[PET-OMat-S (machine-learned potential)] C2 Si1 W1 in P63mc, biaxially strained by +3% in the (0001) plane: lowest Γ-point phonon frequency excluding acoustic modes (imaginary reported as negative) = 58.57 cm⁻¹
[DFT-PBEsol] Mo5 N6 Nb1 in P-3m1: density of electronic states g(E) within roughly 0.4 eV on either side of the Fermi level = 0.469 states/eV per atom
[DFT-PBE] KAg2NbS4 in I-42m (remark: without LO-TO splitting): highest phonon wavenumber at q = 0 (without LO–TO splitting) = 401 cm⁻¹
[DFT-PBE] As1 Cr2 Dy3 Si2 in Cmcm: average volume per atom = 19.4 Å^3/atom
[optB88-vdW] ordered In0.25Ga0.75Se0.75S0.25 in P3m1: electron effective mass m* = 0.11 m0
[DFT-PBEsol] ferrous fluoride in P42/mnm: highest spin moment of any atom = 3.573 Bohr magnetons; vs measured: ordered moment 4.05 μB (for Fe, at a low temperature)
[PET-MAD-S 1.6 (machine-learned potential)] O6 Pb1 Re2 in R-3m, uniaxially strained by -2.4% along [0001]: average volume per atom = 12.6 Å^3/atom
[PET-OMAD-S (machine-learned potential)] HfSnS2Se2, sheet, -2% uniaxial strain in its plane, at right angles to a shortest lattice vector: energy relative to the unstrained structure = 2.628 meV per atom, σ2D (uniaxial, tensile positive) = -1.087 N/m
[HSE06@PBE] ordered Hg0.5Zn0.5S0.5Se0.5 in R3m: theoretical minimum direct band gap = 1.209 eV
[PBE+D4] ordered Mg0.75Zn0.25O in Pm-3m, under 10 GPa pressure: average volume per atom = 9.2 Å^3/atom
[GW (G0W0@PBEsol)] SiGe in P3m1, +1.5% biaxial strain in the (0001) plane, other dimensions held: theoretical minimum direct band gap = 1.171 eV
[GFN1-xTB (tight binding)] NbMo3Se8 in P-6m2: average volume per atom = 19.4 Å^3/atom